Computed values

We ran HSE06 on otavite (CdCO3) in R-3c and found that its calculated band-gap energy is 4.72 eV.
We ran TASK on wurtzite GaP in P63mc and found that its calculated band-gap energy is 2.22 eV. As measured, GaP (wurtzite, P63mc) has a band gap of 2.13 eV (nanostructure, 4 K).
We ran HSE06 on B1 SrS and found that its calculated band-gap energy is 3.40 eV. As measured, SrS (Fm-3m) has a band gap of 4.32 eV (an indirect gap, at an unstated temperature).
When orthorhombic GeS2 in Ibam ((001) biaxial strain, ε = -2.4%) is calculated with HSE06+D3(BJ), the calculated band-gap energy is 2.94 eV. Measurements on unstrained GeS2 (amorphous) find an optical gap of 3.15 eV.
We ran HSEsol on chalcopyrite ZnSnSb2 ((001) biaxial strain, ε = +2.4%) (remark: doubtful: the step to a band edge, which was taken from another method's bands, may not hold here) and found that its calculated band-gap energy is 0.00 eV. In experiments on unstrained ZnSnSb2 (I-42d), the band gap is 0.4 eV.
We ran rSCAN on orthorhombic CaSn in Cmcm and found that its calculated band-gap energy is 0.00 eV.
When ε-CoSi ((001) biaxial strain, ε = +1%) is calculated with AM05, the calculated band-gap energy is 0.00 eV.
When rhombohedral MgAg4Cd2Sn in R-3m (-1% uniaxial strain parallel to [0001]) is calculated with PBE, the calculated band-gap energy is 0.00 eV.